Computed values

HSE06 hybrid DFT predicts that AsTe2 (#12) has a cell volume per atom of 29.4 Å^3/atom.

SG4 gives Ir2CuZn5 (I4/mmm) (on the lattice of Ni2CuZn5) an electronic density of states near the Fermi level (within about 0.2 eV) of 0.383 states/eV per atom.

r2SCAN meta-GGA predicts that IrNiSn4 (#166) has a formation enthalpy of -0.21 eV per atom.

HSE06 hybrid DFT gives MoCl3 (molybdenum(III) chloride) (#167) a calculated E_gap of 2.54 eV.

OFR2 gives CdCl3FKRb (#44) a cell volume per atom of 26.0 Å^3/atom.

PET-OMat-S (machine-learned potential) gives Ni2SiO4 (Fd-3m) (+3% biaxial strain in the (111) plane) a cell volume per atom of 9.9 Å^3/atom. Experimentally, unstrained Ni2SiO4 (Fd-3m) has a volume of 9.30 Å³/atom (293 K, diffraction).

DFT (PBEsol) gives Ag2Ca3Zn (#10) an electronic density of states near the Fermi level (within about 0.4 eV) of 0.697 states/eV per atom.

revTPSS predicts that AgPd (#187) (remark: doubtful: it includes the strain energy of another functional's geometry) has a formation enthalpy of -0.04 eV per atom.

DD-r2SCANH predicts that ordered Ba0.25Sr0.75S (#123) has a calculated E_gap of 4.13 eV.

DFT-LDA predicts that Mg2GeSn (I4/mmm) has an electronic density of states near the Fermi level (within about 0.2 eV) of 0.383 states/eV per atom and a ⟨vF⟩ of 11.74 10⁵ m/s.

r2SCAN meta-GGA gives PTi3 (#223) a formation enthalpy of -0.63 eV per atom.

PBE0 predicts that As4BeMgSn2 (#121) has a calculated min. direct gap of 1.502 eV.

PBEsol+DMFT predicts that Au2NbV (#123) (+1.5% biaxial (110) strain at constant perpendicular cell length) has a max. long-lived d moment (PM state) of 0.977 μ_B, a largest instantaneous d-electron local moment of 2.160 μ_B and a quasiparticle mass enhancement factor m*/mb of 1.621.

r2SCAN meta-GGA predicts that GaIn3LuN5 (#160) has a conduction-band effective mass of 0.10 mₑ.

SevenNet-l3i5 (machine-learned potential) predicts that HfPd2Sr (#123) has an isotropic shear modulus μ (Hill approximation) of 18.99 GPa, a Young's modulus E in the Hill approximation of 52.68 GPa, a stiffness matrix element C11 of 110.8 GPa, a stiffness matrix element C12 of 72.26 GPa, a stiffness matrix element C13 of 54.19 GPa and a stiffness matrix element C33 of 117.7 GPa.

r2SCAN meta-GGA predicts that YTiPO (P4/nmm) (on the lattice of YRuPO) has a ρ(300 K) of 47.6 μΩ-cm.